Calculated properties

Task: estimate the r2SCAN+rVV10 result for CaBa2Br6 (space group No. 166) (remark: without LO-TO splitting).
Answer: top zone-centre optical mode 176 cm⁻¹

Task: estimate the r2SCAN+D3(BJ) result for Cs2NaScH6 (space group Fm-3m).
Answer: low-frequency dielectric constant 8.3

Task: estimate the SCAN+rVV10 result for LiHgBiF6 (space group No. 143).
Answer: E_form -2.36 eV atom⁻¹

Q: What does BLYP give for Ca4PTe2Cl (space group No. 139)?
A: The orientationally averaged electronic relative permittivity ε_r,∞ is 5.836, the static refractive index n(0) averaged over directions is 2.416 and the n_e − n_o is -0.012.

Q: What does HSE06+D3(BJ) give for SbNTe (space group No. 14) (ε_biax = +3% in the (001) plane)?
A: The calculated E_g^dir is 1.344 eV and the half-trace of the in-plane stress tensor (compression negative) is 0.205 GPa.

Q: What does OFR2 give for rock-salt CaTe (space group No. 225) (ε_biax = +3% in the (110) plane)?
A: The volume is 32.5 Å³ per atom.
When unstrained CaTe (Fm-3m) is measured, the volume is 31.93 Å³/atom (diffraction).

Task: estimate the GGA-PBEsol result for BiTaO4 (space group No. 30).
Answer: orientationally averaged electronic relative permittivity ε_r,∞ 6.087 and static refractive index n(0) averaged over directions 2.467

Task: estimate the HSE06 result for Mg3Zn4S5Se2 (space group No. 160).
Answer: calculated VBM–CBM gap 3.00 eV

Q: What does r²SCAN give for SrLiAuGeS2Se2 (space group P1) (remark: doubtful)?
A: The low-frequency dielectric constant is 13.5.

Task: estimate the PET-MAD-S 1.6+D3(BJ) (machine-learned potential) result for Te2As2S (space group No. 166) (remark: without LO-TO splitting).
Answer: top zone-centre optical mode 244 cm⁻¹

Q: What does mBEEF give for RuCu2Al3 (space group No. 164)?
A: The volume is 12.9 Å³ per atom.

Q: What does HSE06 give for AgTlTe (space group No. 62)?
A: The calculated VBM–CBM gap is 1.11 eV.

Task: estimate the vdW-DF-cx result for MgHg4S4Se (space group R3m) (-0.8% biaxial strain in the (0001) plane).
Answer: calculated VBM–CBM gap 0.00 eV

Q: What does rVV10 give for ZrPt2S2Te4 (space group P3m1) (+2.25% biaxial strain in the (0001) plane, other dimensions held)?
A: The mean density of states in a window of roughly ±0.2 eV centred on E_F is 0.502 states/eV per atom, the strain energy E_s is 11.28 meV atom⁻¹ and the half-trace of the in-plane stress tensor (compression negative) is 3.007 GPa.

Q: What does HSE06 give for CsCl-type RuSi (space group No. 221) (ε_[111] = -1.2%, uniaxial) (remark: without LO-TO splitting)?
A: The top zone-centre optical mode is 261 cm⁻¹.

Q: What does MACE-MPA-0 (machine-learned potential) give for HfNbSi2C4 (space group No. 156) (ε_biax = -0.75% in the (0001) plane)?
A: The volume is 12.8 Å³ per atom.